Calculated properties

Task: estimate the PET-MAD-S 1.6 (machine-learned potential) result for SnGeTe₂ (P4/mmm).
Answer: bulk modulus 41 GPa

Task: estimate the r2SCAN meta-GGA result for N substituting for O (4-fold site) in Ba2SrSn3O9 (P-3m1) (1 in 18).
Answer: lattice constant a 5.826 Å, lattice constant c 7.151 Å, mean distance from the doped site to its 2 nearest neighbours 2.097 Å and change in volume per atom 0.766 %

Q: What does PBE+D3(BJ) give for a V_C⁰ center (site 3 of 3) in Si₅C₃Ge₂ (Cm) (cell size N_atoms = 30)?
A: The density of states within about 0.4 eV of the Fermi level is 0.216 states/eV per atom.

Task: estimate the DFT (PBEsol) result for ZrTiSi₂ (Pmc2₁) (remark: without LO-TO splitting).
Answer: top optical phonon 437 cm-1

Q: What does DFT (PBE) give for the TiIrO₄(010) surface (Cmmm) (film thickness 6.5 Å)?
A: The surface energy is 0.77 J/m2.

Q: What does r2SCAN+D3(BJ) give for a Bi_Te center in InGaSeTe (R3m) (on 1 of 7 sublattice sites)?
A: The computed widest gap near the Fermi level is 0.671 eV and the computed gap between filled and empty levels is 0.000 eV.

Q: What does DFT (PBEsol) give for the TiTaCoAl₃(010) surface (Amm2) (film thickness 5.5 Å)?
A: The surface energy is 2.27 J/m2.

Q: What does PET-OMat-S (machine-learned potential) give for IrPtRh₄Co₆ (P1)?
A: The bulk modulus is 157 GPa.

Q: What does PBE+D3 give for the (110) surface of GeSiO4 (C2221) (10.1 Å film) (remark: doubtful: it includes the strain energy of another functional's geometry)?
A: The surface energy is 1.01 J/m2.

Experimentally, SiO2 (P3221) has a formation enthalpy of -910.86 kJ/mol (low quartz, 298.15 K, fluorine combustion calorimetry).
Task: estimate the SevenNet-0 (machine-learned potential) result for alpha-quartz SiO₂ (P3₂21).
Answer: energy of formation -2.84 eV/atom

Q: What does PBE+D3(BJ) give for Hf₂ZrS₂Se₄ (Cm)?
A: The lattice constant a is 19.14 Å, the lattice constant b is 3.689 Å, the lattice constant c is 5.994 Å, the density is 6.499 g/cm³, the mean distance to the nearest neighbour is 2.597 Å and the β of the conventional cell is 90.71 °.

Task: estimate the DFT (PBEsol) result for Ge substituting for Al in a sheet of AlCl3 (12.5% Ge).
Answer: net spin moment of the cell 1 μB and largest spin moment on one atom 0.264 μB

Q: What does DFT (PBEsol) give for Li₄Zn₂SiGeO₈ (Pm)?
A: The energy of formation is -2.13 eV/atom.

In the lab, Ba3SrNb2O9 (P63/mmc) shows a volume of 16.33 Å³/atom (diffraction).
Task: estimate the DFT (PBE) result for Ba3SrNb2O9 (P-3m1).
Answer: volume 16.1 Å³/atom

Q: What does DFT (PBEsol) give for CdHgZnS₃ (P3m1) (remark: without LO-TO splitting)?
A: The top optical phonon is 321 cm-1.

Q: What does DFT (PBEsol) give for a neutral S vacancy (next to 2 Bi and 4 Sb) in a sheet of BiSbSTe2 (20-atom cell)?
A: The height between the outermost atoms is 6.830 Å, the mean outward shift of the defect site's first shell of neighbours is -0.099 Å and the largest shift of a host atom is 0.170 Å.

Task: estimate the DFT (PBE) result for Ga substituting for Si in ZnSiO3 (R32) (1 in 8).
Answer: lattice constant a 4.990 Å, lattice constant c 13.01 Å, mean distance from the doped site to its 6 nearest neighbours 2.014 Å and change in volume per atom 1.690 %

Task: estimate the r2SCAN meta-GGA result for MgZnV2F10 (C2).
Answer: largest spin moment on one atom 1.872 μB and energy of mixing from MgVF5 and ZnVF5 in the C2/c structure -0.081 meV/atom

Task: estimate the PET-OMat-S (machine-learned potential) result for Al₆As₂PSb₃ (Cm).
Answer: shear modulus (Hill average) 32.00 GPa, Young's modulus (Hill average) 80.91 GPa, highest zone-centre vibration of the computed cell 387.9 cm⁻¹, energy of mixing from Al2AsSb and Al2PSb in the R3m structure -0.785 meV/atom, Poisson's ratio (Hill average) 0.264 and Vickers hardness (empirical estimate) 4.831 GPa

Task: estimate the DFT (PBEsol) result for a neutral Br-on-Cl antisite in Li6O2ClBr (P4/mmm) (40-atom cell, from the pure elements).
Answer: defect formation energy 0.45 eV

Task: estimate the PET-OMat-S (machine-learned potential) result for a V_Ag⁰ center (site 2 of 2) in NaAgCl₂ (P2/m) (24-atom supercell, elemental reference states).
Answer: defect formation energy 0.70 eV

Q: What does vdW-DF-C09 give for a Pb_Al center (site 2 of 3) in Ga₂Al₃P₄As (Cm) (on 1 of 9 sublattice sites) (remark: doubtful: it includes the strain energy of another functional's geometry)?
A: The substitution energy is 2.58 eV.

Task: estimate the DFT (PBE) result for the Sn₂SbCl(112̄0) surface (R3̄m) (film thickness 6.7 Å).
Answer: surface energy 0.40 J/m2

Q: What does PW91 give for the (010) surface of V3Ga (Cmmm) (4.2 Å film)?
A: The density of states within about 0.2 eV of the Fermi level is 1.107 states/eV per atom.

Q: What does PBE+D3 give for Rb₃AgAu₂C₆N₆ (P1̄) (remark: doubtful: it includes the strain energy of another functional's geometry)?
A: The energy of mixing from RbAuC2N2 and RbAgC2N2 in the R-3 structure is -0.387 meV/atom.

Q: What does PET-OMat-S (machine-learned potential) give for the TaTiRu₂(110) surface (P4/mmm) (film thickness 4.3 Å)?
A: The surface energy is 2.20 J/m2.

Task: estimate the r2SCAN meta-GGA result for the (11-20) surface of Y2C electride (R-3m) (5.3 Å film).
Answer: mean distance to the nearest neighbour 2.312 Å, distance between the film's outermost nuclei 3.606 Å and shortest distance between two atoms 2.273 Å

Task: estimate the DFT (PBE) result for the CsInI₂(101̄0) surface (P3̄m1) (film thickness 9.0 Å).
Answer: ionization energy 5.19 eV

Q: What does DFT (PBEsol) give for Li₄Cl₃Br (C2/m)?
A: The shortest distance between two atoms is 2.499 Å.

Task: estimate the PET-OMat-S (machine-learned potential) result for the Zr₂NbN₃(101̄0) surface (P3̄m1) (film thickness 11.0 Å).
Answer: surface energy 2.16 J/m2

Q: What does HSE06 hybrid DFT give for the In₂AlP₃(112̄0) surface (P3m1) (film thickness 4.1 Å)?
A: The electron affinity is 3.36 eV.

Task: estimate the PET-OMAD-S+D3(BJ) (machine-learned potential) result for HfSnS2Se2 (P2/m).
Answer: bulk modulus 43 GPa